Calculated properties

Task: estimate the r2SCAN+U result for huntite-type yttrium iron borate [No. 155].
Answer: maximum local magnetic moment 4.04 Bohr magnetons, magnetisation μ$_{0M}$ 0.00 T and ferromagnetic stabilization energy relative to the lowest competing magnetic order -24 meV per magnetic atom

Task: estimate the DFT-PBE result for palladium(II) chloride (PdCl$_2$) [No. 229].
Answer: magnetic moment per atom 0.00 μ_B/atom

Task: estimate the r2SCAN+U result for Ni$_2$FeSbO$_6$ [No. 146].
Answer: mean atomic volume 10.6 Å³ per atom

Task: estimate the DFT-r2SCAN result for ReMn [No. 221].
Answer: crystal density 14.71 g cm⁻³, E$_{compound}$ − E$_{competing}$ phases 80 meV per atom, atomization energy per atom 5.31 eV atom⁻¹ and DOS(E$_F$) 0.69 per eV per atom

Q: What does DFT-r2SCAN give for LaAlH$_6$ [No. 166]?
A: The mean atomic volume is 9.7 Å³ per atom.

Q: What does DFT-HSE06 give for CaAg2ZrF8 [I-4]?
A: The theoretical E$_{gap}$ is 4.38 eV.

Task: estimate the DFT-r2SCAN result for HfCoGa [No. 189].
Answer: maximum local magnetic moment 0.90 Bohr magnetons, magnetisation μ$_{0M}$ 0.07 T, abs(P(E$_F$)) 0.0 % and ferromagnetic stabilization energy relative to the lowest competing magnetic order -20.3 meV per magnetic atom

Task: estimate the DFT-r2SCAN result for NaCrH$_4$ [No. 4].
Answer: crystal density 2.49 g cm⁻³, E$_{compound}$ − E$_{competing}$ phases 36 meV per atom and atomization energy per atom 2.43 eV atom⁻¹

Task: estimate the r2SCAN linear response result for K2Ca2CuO2(CO3)2 [Ccce].
Answer: magnon bandwidth from linear-response theory 553 meV, θ$_{CW}$ (linear response) -327 K and spin-wave speed c from linear-response exchange parameters 164.8 km/s

Q: What does DFT-r2SCAN give for YCuTe2 [Pnma]?
A: The heat of formation is -1.05 eV atom⁻¹.

Q: What does an optimally tuned hybrid (PBE-based, with a spin-orbit correction) give for Ag$_2$CdO$_4$ [No. 88]?
A: The theoretical difference between the minimum direct gap and the fundamental gap with the optimally tuned hybrid functional is 0.02 eV.

Q: What does r2SCAN+U give for YFe$_4$O$_6$ [No. 166]?
A: The crystal density is 4.23 g cm⁻³ and the E$_{compound}$ − E$_{competing}$ phases is 153 meV per atom.

Task: estimate the DFT-r2SCAN result for LaCu3Mn4O12 [P-1].
Answer: mean atomic volume 9.8 Å³ per atom

Q: What does r2SCAN+rVV10 give for CsPaSe$_3$ [No. 63]?
A: The magnetic moment per atom is 0.00 μ_B/atom.

Q: What does DFT-r2SCAN give for Cs$_2$Fe(SO$_4$)$_2$ [No. 12]?
A: The heat of formation is -1.75 eV atom⁻¹.

Task: estimate the r2SCAN+D4 result for (C$_2$H$_8$N)$_2$(Br$_2$)Br$_2$ [No. 55].
Answer: heat of formation -0.30 eV atom⁻¹

Q: What does DFT-r2SCAN give for HfMnAl [Amm2]?
A: The theoretical E$_{gap}$ is 0.00 eV.

Task: estimate the r2SCAN+U+rVV10 result for Ca$_4$FeO$_5$ [No. 166].
Answer: theoretical minimum vertical gap between the valence and conduction bands 3.01 eV

Task: estimate the DFT-r2SCAN result for LiGaTeO$_5$ [No. 2].
Answer: magnetic moment per atom 0.00 μ_B/atom

Task: estimate the DFT-PBE result for K$_2$Mn$_2$FeS$_4$ [No. 21].
Answer: heat of formation -0.86 eV atom⁻¹

As measured, Pd2As (Cmc21) has a volume of 14.98 Å³/atom (diffraction).
Q: What does DFT-r2SCAN give for Pd$_2$As [No. 36]?
A: The mean atomic volume is 15.6 Å³ per atom.

Q: What does r2SCAN+U give for SrCoO$_2$ [No. 122]?
A: The crystal density is 5.26 g cm⁻³.

Q: What does r2SCAN+rVV10 give for Li4BN2(N3) [Cmmm]?
A: The heat of formation is -0.62 eV atom⁻¹.

Q: What does G0W0 with the Bethe-Salpeter equation (from r2SCAN) give for RbBa$_2$(N$_3$)$_5$ [No. 13]?
A: The theoretical optical band gap (G0W0-BSE) is 4.54 eV, the G0W0-BSE energy of the first direct exciton is 4.62 eV and the theoretical binding energy of the exciton associated with the optical gap is 2.40 eV.